DFT results

compound & space group & system & experiment & functional & remark & computed energy band gap [eV] \\
\hline
CaZn$_{2}$P$_{2}$ & No. 164 & -2% [0001] uniaxial strain & - & LDA (VWN) & - & 0.57 \\
BaMg$_{2}$As$_{2}$ & No. 164 & using the BaMg$_{2}$Sb$_{2}$ cell parameters & - & HSE06@PBE & - & 1.43 \\
rhombohedral GeSe & - & - & GeSe (Pnma): band gap 1.0 eV (single crystal, optical absorption) & DFT-r2SCAN & - & 0.55 \\
KLiS & No. 129 & - & - & PBE0@PBE & - & 4.99 \\
SrMgO$_{2}$ & No. 123 & - & - & PBE0@PBE & - & 4.18 \\
body-centered cubic Pb & - & - & Pb (phase not stated): band gap 0 eV (a metal, no gap) & DFT-PBE & - & 0.00 \\
Al & - & under 2.5 GPa & Al (Fm-3m) at ambient pressure: band gap 0 eV (a metal, no gap) & DFT-r2SCAN & - & 0.00 \\
cubic diamond (C) & - & - & band gap 5.47 eV (diamond, undoped) & DFT-HSE06 & - & 5.33 \\
B$_{3}$N$_{2}$P & No. 119 & - & - & GFN1-xTB (tight binding) & - & 3.24 \\
rocksalt SrTe & No. 225 & under 2 GPa & SrTe (Fm-3m) at ambient pressure: smallest direct gap 3.6 eV (optical spectroscopy) & MS2 & - & 1.90 \\
CaGaSiH & No. 156 & - & - & PBEsol+D3 & doubtful: the gap is so narrow that the bands may be crossed or inverted & 0.07 \\
tetragonal PbTiO$_{3}$ & - & under 5 GPa & - & GW (G0W0 from PBEsol) & - & 3.30 \\
NaLi$_{2}$Bi & No. 225 & using the NaLi$_{2}$Sb cell parameters & - & HSE06@PBE & - & 0.89 \\
ScInYN3 & P3m1 & - & - & r2SCAN+rVV10 & - & 1.56 \\
Pd & - & under 8 GPa & Pd (Fm-3m) at ambient pressure: band gap 0 eV (a metal, no gap) & DFT-r2SCAN & - & 0.00 \\
VNbCN & No. 156 & - & - & DFT-PBE & - & 0.00 \\
Ba$_{3}$CdF$_{8}$ & No. 221 & - & - & GLLB-SC & - & 8.83 \\
zincblende SiC & - & under 3 GPa & SiC (beta, F-43m) at ambient pressure: band gap 2.4 eV & GFN1-xTB (tight binding) & - & 1.92 \\
CaMg$_{2}$N$_{2}$ & No. 164 & - & band gap 3.2 eV (trigonal P-3m1, powder, 300 K, diffuse reflectance) & DFT-HSE06 & - & 3.28 \\
Pt2Al3 & P-3m1 & +1.5% biaxial strain in the (0001) plane & - & PW91 & - & 0.00 \\
carobbiite (KF) & - & biaxially strained by +1% in the (001) plane & unstrained KF (rocksalt, Fm-3m): band gap 10.9 eV (80 K, direct, Γ15(3/2)-Γ1 interband threshold, optical absorption) & PBEsol+D3(BJ) & - & 6.26 \\
clausthalite (PbSe) & - & - & band gap 0.26 eV (NaCl type, at L) & DFT (LDA) & doubtful: the gap is so narrow that the bands may be crossed or inverted & 0.04 \\
c-BP & - & -0.75% [111] uniaxial strain & unstrained BP (zinc blende, F-43m): band gap 2.0 eV & GW (G0W0 from PBE) & - & 1.85 \\
cubic ZnS & - & (001)-plane biaxial strain: +2.4%, cell clamped out of plane & unstrained ZnS (β, F-43m): band gap 3.6 eV (0 K) & HSE06@PBE & - & 3.12 \\